{"compound": "strontium hafnium oxide", "space_group": "Cmcm", "method": "PET-MAD-S 1.6+D3(BJ) (machine-learned potential)", "volume [Å³/atom]": 13.6}
{"compound": "V3Pt", "space_group": "Pm-3n", "system": "on the lattice of Ti3Pt", "method": "PBEsol", "computed band gap [eV]": 0.00, "experimental value": "unstrained V3Pt (Pm-3n): band gap 0 eV (a metal, no gap)"}
{"compound": "ordered Ge0.3Si0.7", "space_group": "R3m", "system": "(010) in-plane biaxial strain of -1.6%", "method": "PET-OMAD-S (machine-learned potential)", "energy relative to the unstrained cell [meV/atom]": 5.444, "mean in-plane stress, positive in tension [GPa]": -2.647}
{"compound": "CoPd", "space_group": "R-3m", "system": "+1.5% uniaxial strain along [0001]", "method": "PBEsol", "net moment [μB/atom]": 1.09, "experimental value": "unstrained CoPd (Fm-3m): saturation moment per atom 1.16 μB (extrapolated to 0 K and infinite field, magnetic induction)"}
{"compound": "ordered Hf0.5Ti0.5O2", "space_group": "I4_1md", "system": "at 15 GPa", "method": "BLYP", "volume [Å³/atom]": 11.2}
{"compound": "WVN2", "space_group": "Pmm2", "method": "PBEsol", "bulk modulus [GPa]": 378}
{"compound": "AgNaCl2", "space_group": "P3m1", "method": "PBEsol", "hole mass (harmonic mean over directions) [m_e]": 1.309}
{"compound": "Li3Ag3SbAs", "space_group": "P3m1", "method": "PBE", "volume [Å³/atom]": 19.3}
{"compound": "In7AlN7As", "space_group": "Pm", "method": "PET-OMat-S (machine-learned potential)", "lowest optical phonon at the zone centre (negative if imaginary) [cm⁻¹]": 41.62}
{"compound": "Cr4LaC4", "space_group": "P4_2/n", "method": "PBE", "largest spin moment on one atom [μB]": 0.790}
{"compound": "Al3Co9Dy3Si2", "space_group": "P-62m", "method": "PBE", "energy of formation [eV/atom]": -0.41}
{"compound": "NbLi2SbO6", "space_group": "R3", "method": "PBE", "computed band gap [eV]": 2.94}
{"compound": "TiSi2O6", "space_group": "C222", "system": "C222 order with 33% unlike pairs", "method": "PBE0", "computed band gap [eV]": 6.32}
{"compound": "Pt7ZrSi5Ge3", "space_group": "Pm", "method": "PBE", "volume [Å³/atom]": 16.5}
{"compound": "NbMnSb2", "space_group": "P-3m1", "method": "PBE", "energy of formation [eV/atom]": -0.06}
{"compound": "ordered Hf0.5Zr0.5O2", "space_group": "P-4m2", "system": "(001) in-plane biaxial strain of -2%", "method": "PBEsol", "computed smallest direct gap [eV]": 4.452}
{"compound": "MoTa", "space_group": "Pm-3m", "method": "PBE", "volume [Å³/atom]": 16.9}
{"compound": "PbCaTe2", "space_group": "P4/mmm", "system": "(001) biaxial strain, ε∥ = +2.4%, ε⊥ = 0", "method": "TPSS", "hole mass (harmonic mean over directions) [m_e]": 0.188, "energy relative to the unstrained cell [meV/atom]": 11.24, "mean in-plane stress, positive in tension [GPa]": 2.217}
{"compound": "SnHf3S8", "system": "freestanding sheet", "method": "r²SCAN", "ionization energy [eV]": 6.79}
{"compound": "ordered Ta0.5Nb0.5N", "space_group": "Pmm2", "system": "(100) in-plane biaxial strain of +2.4%", "method": "TPSS", "computed band gap [eV]": 0.00}
{"compound": "AgI", "space_group": "F-43m", "system": "+1.5% biaxial strain in the (001) plane", "method": "GFN1-xTB (tight binding)", "energy relative to the unstrained cell [meV/atom]": 1.514, "mean in-plane stress, positive in tension [GPa]": 0.456}
{"compound": "β-NaS", "space_group": "P63/mmc", "system": "at 2 GPa", "method": "r²SCAN", "computed band gap [eV]": 1.60}
{"compound": "ordered Na0.75Li0.25I", "space_group": "P-43m", "method": "PBE", "volume [Å³/atom]": 42.5}
{"compound": "ordered Si0.5Ge2.5Sb4", "space_group": "Pm", "method": "PET-OMat-S (machine-learned potential)", "remark": "without LO-TO splitting", "top optical phonon [cm-1]": 339}